Simulation summary

Crystal & Symmetry & System & Theory & Remark & Result & measured \\
\hline
zinc telluride & F-43m & - & BEEF-vdW & - & calculated largest spacing between adjacent energy levels near the Fermi level 0.988 eV; calculated electronic gap between occupied and empty levels 0.988 eV & band gap = 2.26 eV \\
Ag2CuTaTe4 & P-42m & Zn_Cu center, 1-in-4 replacement & HSE06 & - & calculated largest spacing between adjacent energy levels near the Fermi level 0.972 eV; calculated electronic gap between occupied and empty levels 0.470 eV; cell spin magnetic moment 1 μB; largest on-site spin moment 0.371 μB & - \\
CsVS2O8 & P-3 & - & r2SCAN+D3(BJ) & - & calculated largest spacing between adjacent energy levels near the Fermi level 1.744 eV; calculated electronic gap between occupied and empty levels 0.912 eV & - \\
pyrite-type SiN2 & - & Cd_Si center, 1-in-16 replacement & sX-LDA & - & calculated largest spacing between adjacent energy levels near the Fermi level 4.512 eV; calculated electronic gap between occupied and empty levels 1.184 eV; cell spin magnetic moment 2 μB; largest on-site spin moment 0.253 μB & - \\
ordered HfS0.2Se1.8 & P3m1 & Se_S^{×} center, 60 atoms per supercell & HSE06+D3(BJ) & - & calculated largest spacing between adjacent energy levels near the Fermi level 1.126 eV; calculated electronic gap between occupied and empty levels 1.126 eV & - \\
CrVP2O8F2 & P-1 & - & HSE06 & doubtful & calculated largest spacing between adjacent energy levels near the Fermi level 1.010 eV & - \\
silver aluminum sulfide & P3m1 & Te_S center (4-fold site), with 2.78% tellurium & HSE06 & - & calculated largest spacing between adjacent energy levels near the Fermi level 2.431 eV; calculated electronic gap between occupied and empty levels 2.431 eV & undoped AgAlS2 (chalcopyrite, I-42d): band gap = 3.13 eV \\
In3Al2P5 & C2 & Ga substituting for In (site 1 of 2), 11.1% Ga & HSE06 & - & calculated largest spacing between adjacent energy levels near the Fermi level 2.373 eV; calculated electronic gap between occupied and empty levels 2.373 eV & In3Al2P5 (alloy, P63mc): band gap = 2.23 eV (nanostructure, 300 K, photoluminescence) \\
MgCdZn4Te6 & P3m1 & Hg_Zn center (site 4 of 4), 1-in-12 replacement & PBEsol+U & - & calculated largest spacing between adjacent energy levels near the Fermi level 0.839 eV; calculated electronic gap between occupied and empty levels 0.839 eV & - \\
Sc2Bi3SbTe9 & P1 & Vac_Bi^{×} center (site 1 of 3), 30 atoms per supercell & optB86b-vdW & - & calculated largest spacing between adjacent energy levels near the Fermi level 0.390 eV; calculated electronic gap between occupied and empty levels 0.000 eV & - \\
2H β-gallium selenide & - & - & DD-r2SCANH & - & calculated largest spacing between adjacent energy levels near the Fermi level 2.115 eV; calculated electronic gap between occupied and empty levels 2.115 eV & band gap = 2.09 eV (hexagonal) \\
RaGa2SiSe6 & P1 & neutral H interstitial, 30-atom cell & r2SCAN0 & doubtful & calculated largest spacing between adjacent energy levels near the Fermi level 2.635 eV & - \\